First-principles data

- Y2SiO5 (space group P21/c): r2SCANh theoretical min. direct gap 6.49 eV, theoretical fundamental gap including spin–orbit effects 6.31 eV, density ρ 4.78 g/cm3, formation energy with respect to competing phases 12 meV atom⁻¹ [lab value: Y2SiO5 (C2/c): optical gap = 6.69 eV (8 K), density = 4.54 g/cm³]
- Mg2CuSn (space group F-43m): r2SCAN+rVV10 E_f 0.09 eV per atom
- Li2CoH2 (space group I4/mmm): r2SCAN+rVV10 net spin moment 0.22 Bohr magnetons per atom
- NaTlRhMo2O3(PO4)3 (space group P21/m), transition: Néel: HSE06 fit to orders Curie–Weiss temperature ΘCW from a spin-model fit to HSE06 energies of magnetic orders -396 K
- Sr2MnTc3O9 (space group Pnma): r2SCAN+U E_f -2.26 eV per atom
- copper stannate (space group Cc): r2SCAN+U density ρ 6.84 g/cm3, formation energy with respect to competing phases 93 meV atom⁻¹
- YBiCo2Se5 (space group P21/m): r2SCAN+U+rVV10 volume 26.6 Å3/atom
- NaSrGeRuO6 (space group P4/nmm): r2SCAN meta-GGA E_f -1.87 eV per atom
- NiZrSnO6 (space group P42nm): r2SCAN+U+rVV10 net spin moment 0.00 Bohr magnetons per atom
- Ni2Pd3 (space group P4132): r2SCAN meta-GGA density ρ 10.86 g/cm3, formation energy with respect to competing phases 56 meV atom⁻¹, cohesive energy of the solid 4.28 eV per atom, DOS at the Fermi level 1.60 per eV per atom
- Y3Se2S (space group Immm): r2SCAN meta-GGA density ρ 5.50 g/cm3, formation energy with respect to competing phases 14 meV atom⁻¹, cohesive energy of the solid 5.49 eV per atom, DOS at the Fermi level 0.45 per eV per atom
- Sr2ZnSiS5 (space group Cc): r2SCAN meta-GGA theoretical VBM–CBM gap 3.19 eV
- Cu2V2O7 (space group Fdd2): r2SCANh largest site-resolved magnetic moment 0.72 μB, μ0M 0.00 T, energy of the lowest non-ferromagnetic order relative to the ferromagnetic state -3 meV per magnetic atom [lab value: ordered moment = 0.93 μB (for Cu, neutron diffraction)]
- Co5Al2Te3 (space group P-3m1): r2SCAN+rVV10 (remark: the magnetic order is undecided) largest site-resolved magnetic moment 2.12 μB, μ0M 0.20 T, unsigned degree of spin polarisation at EF 10 %, energy of the lowest non-ferromagnetic order relative to the ferromagnetic state 0.0 meV per magnetic atom
- CuHgCl4 (space group P21/c): r2SCAN+rVV10 (remark: the magnetic order is undecided) largest site-resolved magnetic moment 0.57 μB, μ0M 0.09 T, energy of the lowest non-ferromagnetic order relative to the ferromagnetic state 3 meV per magnetic atom
- Co3Sn7 (space group Im-3m): r2SCAN meta-GGA net spin moment 0.00 Bohr magnetons per atom
- Ca2MoCu (space group Cmcm): r2SCAN meta-GGA E_f 0.02 eV per atom
- NbMoO2 (space group R-3m): r2SCAN meta-GGA volume 12.1 Å3/atom
- Ca2Ga(CN2)2N (space group Pmmn): r2SCAN meta-GGA net spin moment 0.00 Bohr magnetons per atom
- Sc2RhO5 (space group Cc): HSE06 hybrid DFT E_f -2.56 eV per atom
- Na6Cd2O2(O2)3 (space group R3m), (11-20) surface: r2SCAN meta-GGA (remark: perhaps lowered by a distortion) surface energy σ 0.79 J m-2
- CuSnP (space group Pnma): r2SCAN+rVV10 E_f -0.02 eV per atom
- 3R-niobium disulfide: HSE06 hybrid DFT theoretical VBM–CBM gap 0.59 eV [lab value: NbS2 (phase not stated): band gap = 0 eV (a metal, no gap)]
- NbMnP (space group Pnma): r2SCAN meta-GGA incompressibility 183 GPa